First-principles data

| Compound | Symmetry | Theory | Remark | Result | measured |
|---|---|---|---|---|---|
| SrGaGe | P3m1 | r²SCAN | - | volume 25.0 Å^3/atom | - |
| MFM-300(V) (C16H8O10V2) | - | r2SCAN+rVV10 | - | CBM effective mass 8.10 m₀ | - |
| CrOSe | C2/m | r²SCAN | - | elastic stiffness C44 49.3 GPa; elastic stiffness C55 58.1 GPa; elastic stiffness C66 26.6 GPa; elastic stiffness C15 12.6 GPa; elastic stiffness C25 -2.7 GPa; elastic stiffness C35 -30.2 GPa | - |
| Pd9Cu2Ag | P4/mmm | r²SCAN | - | bulk modulus B 171 GPa | - |
| SrCuGe | Imm2 | r²SCAN | - | N(EF) 0.31 per eV per atom | - |
| Sr2AuIn7 | P4mm | r²SCAN | - | formation energy -0.49 eV per atom | - |
| TbCrO4 | I4_1/a | HSE | 4f levels left out | calculated smallest valence-to-conduction band separation at the same k-point 2.60 eV | - |
| C9H16O4 | C2/c | r2SCAN+rVV10 | - | volume 7.7 Å^3/atom | - |
| SrCoNi2 | R-3m | r²SCAN | - | per-atom electron population of the occupied Co(3d) states 7.7; occupied Co 3d band centre relative to EF -2.73 eV; per-atom electron population of the occupied Ni(3d) states 8.9; occupied Ni 3d band centre relative to EF -1.96 eV | - |
| SrRh2Zn3 | Cmcm | r²SCAN | - | partial DOS of Sr 4d states at EF per eV and Sr atom 0.42; partial DOS of Rh 4d states at EF per eV and Rh atom 0.41; partial DOS of Zn 3d states at EF per eV and Zn atom 0.012 | - |
| Ni4Pd5Ag | P4/mmm | r²SCAN | - | optical absorption per unit volume of a small spherical particle in water between 400 and 700 nm 18 μm²/μm³; optical absorption per unit volume of a small spherical particle in water between 700 and 1350 nm 3.5 μm²/μm³ | - |
| Ca3ScTe4 | Cmmm | r2SCAN+rVV10 | metallic, and in good metals electrons carry most of the heat | B/G 1.51; compressional wave velocity 4.30 km/s; transverse sound velocity 2.55 km/s; average sound velocity 2.83 km/s; Debye temperature (ΘD) 271 K; glass limit of κ_lat 0.54 W/m-K | - |
| YSiO | R-3m | r²SCAN | - | band-gap shift per unit pressure -10.0 meV/GPa; calculated dE_g/d ln V 1.12 eV; calculated V(∂Eg^dir/∂V) -0.96 eV; bulk modulus B 113 GPa | - |
| Mo17O47 | P1 | r2SCAN+U | - | N(EF) 0.064 per eV per atom | - |
| CsCrI3 | Pbcn | r2SCAN+U+rVV10 | - | CBM effective mass 4.90 m₀ | - |
| C12H9BrN2O | P-1 | r2SCAN+rVV10 | - | average QTAIM atomic volume of C 9.9 Å³; average QTAIM atomic volume of H 5.9 Å³; average QTAIM atomic volume of O 17.0 Å³; average QTAIM atomic volume of N 14.0 Å³; average QTAIM atomic volume of Br 37.5 Å³ | - |
| SrCu2Ga3 | P6/mmm | r²SCAN | - | partial DOS of Sr 4d states at EF per eV and Sr atom 0.31; partial DOS of Cu 3d states at EF per eV and Cu atom 0.087; partial DOS of Ga 4s states at EF per eV and Ga atom 0.051; partial DOS of Ga 4p states at EF per eV and Ga atom 0.27 | - |
| Hg2AsCl2 | C2/m | r2SCAN+rVV10 | - | bulk modulus B 46 GPa | - |
| K2TlIrBr6 | R-3 | r2SCAN+rVV10 | - | formation energy -1.09 eV per atom | - |
| NiSO4 | Pmn2_1 | r2SCAN+U shifted to the HSE06 gap | - | static refractive index n(0) 1.75; ε_inf 3.07; refractive index at 589 nm 1.77; long-wavelength Δn 0.052; Δn(589 nm) 0.056; νd 56 | NiSO4 (Cmcm): refractive index 1.723 (powder, at 589 nm, greatest principal value, grain immersion in white light) |
| CaAg3Al2 | P6/mmm | r²SCAN | - | N(EF) 0.35 per eV per atom | - |
| Mn3Ge | Pmmn | r²SCAN | - | reflectance at a wavelength of 450 nm 47 %; reflectance at a wavelength of 550 nm 49 %; reflectance at a wavelength of 633 nm 51 %; reflectance at a wavelength of 650 nm 51 % | - |
| MgCoGe2 | Cmcm | r²SCAN | - | partial DOS of Co 3d states at EF per eV and Co atom 0.65; partial DOS of Ge 4s states at EF per eV and Ge atom 0.035; partial DOS of Ge 4p states at EF per eV and Ge atom 0.24 | - |
| LiNbFeSn | F-43m | r2SCAN shifted to the HSE06 gap | - | α_direct at λ = 589 nm 93 per μm; photovoltaic efficiency limit of a 0.5 μm film from direct optical transitions 16.2 % | - |